| crystal | space group | case | theory | remark | result | observed |
|---|---|---|---|---|---|---|
| tetragonal stannous oxide | - | - | AM05 | - | calculated least direct gap 1.99 eV | smallest direct gap = 2.27 eV |
| NaFeO2 | Pna21 | - | r2SCAN+rVV10 | - | spin moment of Fe 3.52 μB | ordered moment = 4.2 μB (β, for Fe, 290 K) |
| α-cobalt diiodide | - | - | PBE | - | spin moment of Co 1.29 μB | - |
| wolframite indium tantalate | P2/c, No. 13 | - | vdW-DF-cx | - | bulk modulus 178 GPa | bulk modulus = 179 GPa (wolframite) |
| alpha-Cs3Sb2Cl9 | P321 | on the r2SCAN+rVV10 structure | CAM-B3LYP | - | calculated band gap 5.48 eV | optical gap = 2.86 eV (single crystal, 295 K, UV-vis absorption edge) |
| orthorhombic tantalum(V) nitride | Cmcm, No. 63 | - | rVV10 | - | volume 13.2 Å³/atom | volume = 12.82 Å³/atom (diffraction) |
| monoclinic potassium lead chloride | P21/c, No. 14 | - | MS2 | it relaxed far from the starting structure; without LO-TO splitting | highest zone-center phonon frequency 216 cm-1 | - |
| Li2GeO3 | Cmc21 | - | vdW-DF3-opt2 | - | lattice constant a 9.605 Å; lattice constant b 5.461 Å; lattice constant c 4.882 Å | a = 9.634, b = 5.481, c = 4.843 Å (diffraction, on the paper's own axes) |